Computed values

Al2AsSb (space group P-4m2), -2% biaxial strain in the (001) plane / PBE / E(ε) − E(0) 6.449 meV/atom / mean in-plane normal stress in the tension-positive convention -1.945 GPa
rhombohedral Al4PN3 (space group R3m) / PET-OMat-S (machine-learned potential) / shear modulus (VRH average) 78.73 GPa / Hill Young's modulus EH 199.0 GPa / elastic tensor component C11 242.2 GPa / elastic tensor component C12 68.12 GPa / elastic tensor component C13 82.21 GPa / elastic tensor component C33 330.8 GPa
MgHg2Te3 (space group P3m1) / PBEsol / shear modulus (VRH average) 12.55 GPa / Hill Young's modulus EH 34.06 GPa / elastic tensor component C11 61.50 GPa / elastic tensor component C12 32.47 GPa / elastic tensor component C13 26.71 GPa / elastic tensor component C33 61.65 GPa
HfZrN2 (space group P-6m2) / PET-OMAD-S (machine-learned potential) / cell volume per atom 11.5 A^3/atom
IrCu2Al3 (space group P4/mmm) / PET-OMAD-S (machine-learned potential) / softest optical mode frequency at q = 0 (negative if unstable) 104.1 cm^-1
tetragonal In2NP (space group P-4m2) / PBEsol / incompressibility 91 GPa
rhombohedral CdZnTe2 (space group R3m) / PET-OMAD-S (machine-learned potential) / shear modulus (VRH average) 18.14 GPa / Hill Young's modulus EH 47.59 GPa / elastic tensor component C11 68.46 GPa / elastic tensor component C12 28.61 GPa / elastic tensor component C13 26.31 GPa / elastic tensor component C33 79.73 GPa
Ir / r2SCAN / cell volume per atom 14.2 A^3/atom; vs experiment: volume 14.15 Å³/atom (diffraction)
B2 RuAl, pressurized to 6 GPa / PET-OMAD-S (machine-learned potential) / incompressibility 231 GPa; vs experiment: RuAl (Pm-3m) at ambient pressure: bulk modulus 208 GPa (polycrystal, experimental column of Table 8)
delta-HAlO2 (space group Pmn21), +1.5% equibiaxial strain in (001) / r2SCAN+rVV10 / conduction-band effective mass 0.39 m₀
tetragonal B3N2P (space group I-4m2) / PBEsol / elastic tensor component C33 567.7 GPa / elastic tensor component C44 295.6 GPa / Poisson's ratio (Voigt–Reuss–Hill average) 0.146 / calculated Vickers hardness (empirical relation) 38.38 GPa / longitudinal wave speed cL in a polycrystal 13.57 km s⁻¹ / transverse acoustic velocity vT in polycrystalline form 8.736 km s⁻¹
trigonal YScGaN3 (space group P3m1) / rVV10 / calculated VBM–CBM gap 0.84 eV
hcp Pb (space group P63/mmc) / r2SCAN / density of states within about 0.2 eV of the Fermi energy 0.532 states/eV per atom
zinc-blende ZnS (space group F-43m), +3% biaxial strain in the (001) plane / PBE / cell volume per atom 20.7 A^3/atom; vs experiment: unstrained ZnS (F-43m): volume 19.09 Å³/atom (diffraction)
LiAlGe (space group F-43m) / LDA / heat of formation -0.33 eV per atom
rhombohedral Ba2PI (space group R-3m) / PBEsol (remark: doubtful) / static relative permittivity 13.8